DFT results

MACE-MPA-0 (machine-learned potential) gives ZnB2SiO6 [#148] a lowest zone-centre optic mode frequency (negative when imaginary) of 163.7 cm-1.
HSE06 gives NiGe [#129] a volume per atom of 12.8 A^3/atom. In experiments on NiGe (Pnma), the volume is 13.40 Å³/atom (diffraction).
HSE06 gives NiSi [#59] (strained +4.5% in shear between [010] and [100]) a N(E) within ~0.2 eV of EF of 0.206 states/eV per atom, an average vF of 7.296 10⁵ m/s, a strain energy of 9.390 meV per atom and a shear stress τ of 6.031 GPa.
MS0 predicts that Cu3Ni2Sr [#191] (same cell size and shape as SrNi2Zn3) (remark: doubtful: the cells may be in different spin or electronic states, so their differences needn't come from the stated change) has a N(E) within ~0.2 eV of EF of 0.600 states/eV per atom.
HSE06 gives InGaPBi [#156] a volume per atom of 28.5 A^3/atom.
rMS-RPBEl gives InAg2ScO4 [#164] a volume per atom of 14.8 A^3/atom.
MACE-MPA-0+D3(BJ) (machine-learned potential) gives Cd3ZnS3Te [Pm] (-0.5% biaxial strain in the (010) plane) a strain energy of 0.275 meV per atom and an average in-plane stress (tensile positive) of -0.342 GPa.
PET-OMAD-S (machine-learned potential) predicts that ScAuGe [F-43m] (-0.8% uniaxial strain along [111]) has a volume per atom of 19.8 A^3/atom. Experiment gives unstrained ScAuGe (P63mc) a volume of 18.34 Å³/atom (diffraction).
PBEsol gives ScZrSi2Bi2 [#99] an elastic stiffness coefficient c33 of 135.3 GPa, an elastic stiffness coefficient c44 of 74.07 GPa, a ν_VRH of 0.203, an aggregate compressional wave velocity VP of 4.666 km/s, a transverse sound velocity vt of the polycrystalline aggregate of 2.849 km/s and a Debye temperature from elastic wave velocities of 338.6 K.
r2SCAN gives AlScBi2O6 [#146] a volume per atom of 12.4 A^3/atom.
r2SCAN gives Zn3MgHg2S6 [#8] (strained +6.75% in shear between [001] and [010]) a lowest zone-centre optic mode frequency (negative when imaginary) of 20.07 cm-1.
PBEsol predicts that InGaAsBi [#115] (same cell size and shape as InGaAsSb) (remark: without LO-TO splitting) has a highest-frequency Γ mode without LO–TO splitting of 231 cm-1.
r2SCAN+SOC gives Zr5GeTa2C2 [#139] (remark: doubtful: the cell and its end members may not have kept one structure) a formation energy referenced to the Pm-3m phases of Zr3TaC and Ge3TaC of -68.88 meV per atom.
MACE-MPA-0 (machine-learned potential) gives In3Ga2P2Sb3 [C2] (+1.6% biaxial strain in the (010) plane, other dimensions held) (remark: without LO-TO splitting) a highest-frequency Γ mode without LO–TO splitting of 306 cm-1.
MACE-MPA-0 (machine-learned potential) gives SrNiAuGa [R3m] a bulk modulus of 51 GPa.
HSE06 predicts that PtCu2Al2 [P3m1] has a formation energy of -0.53 eV per atom.